PET-MAD-S 1.6 (machine-learned potential) run on intermetallic Ti₃Mo₃PdAl (R3) finished: lowest zone-center optical phonon frequency (negative if imaginary) = 124.3 cm-1
DD-RSH-CAM run on powellite (MoCaO₄) finished: calculated energy gap = 6.47 eV; vs measured: band gap = 3.79 eV (tetragonal scheelite, powder, UV-vis diffuse reflectance)
r²SCAN run on Al₄In₂P₃As₃ (P3m1) (remark: without LO-TO splitting) finished: highest Γ-point phonon frequency = 459 cm-1
AM05 run on lanthanum palladium silicide (LaPdSi) (P6̄m2), +2.4% uniaxial strain along [1-100] finished: mean atomic volume = 21.7 A^3/atom
rVV10 run on Ir₂ZrSSe₅ (Cm) finished: mean atomic volume = 22.1 A^3/atom
WC run on intermetallic Ba₂SrSc (F4̄3m) finished: DOS near EF (about ±0.2 eV) = 1.577 states/eV per atom, average electron speed at the Fermi level = 1.740 10⁵ m/s
HSE run on intermetallic V₄NiZn (P4/mmm) finished: calculated energy gap = 0.00 eV
GGA-PBEsol run on intermetallic WNi₃ (P6₃/mmc) (remark: without LO-TO splitting) finished: highest Γ-point phonon frequency = 271 cm-1
GGA-PBEsol run on In₂SbTe (P4/mmm), on the lattice of Sc2SbTe finished: DOS near EF (about ±0.2 eV) = 0.271 states/eV per atom, average electron speed at the Fermi level = 11.51 10⁵ m/s
PBEsol+DMFT run on fluorite-type CoSi₂ finished: max. long-lived d moment (PM state) = 0.000 μ_B, max. instantaneous d moment = 1.274 μ_B, QP mass enhancement = 1.106
DFT-LDA run on intermetallic PtCu₂Al₄ (Cmmm) finished: mean atomic volume = 14.1 A^3/atom
r²SCAN run on Mn4S3Se (Cm), on the lattice of Cd4S3Se finished: ⟨dNN⟩ = 2.550 angstrom, avg. NN distance at the Mn site (4 neighbors) = 2.573 angstrom
PET-MAD-S 1.6 (machine-learned potential) run on Pb₅C₄Ge (I4̄) finished: E_form = 1.25 eV/atom
r²SCAN run on Sn2HfSiO8 (C2/m) finished: mean atomic volume = 11.0 A^3/atom
r2SCAN+D3(BJ) run on indium tin telluride (InSnTe₃) (P3̄1m) finished: crystal density = 5.928 g/cm3, ⟨dNN⟩ = 2.804 angstrom, lattice parameter a = 7.330 angstrom, length of lattice vector c = 7.421 angstrom, mean Sn–neighbor distance (4 nearest neighbors) = 2.748 angstrom
vdW-DF run on cesium potassium sulfide (CsKS) (R3̄m) finished: directional harmonic mean hole mass ⟨1/mh*⟩⁻¹ = 3.485 mₑ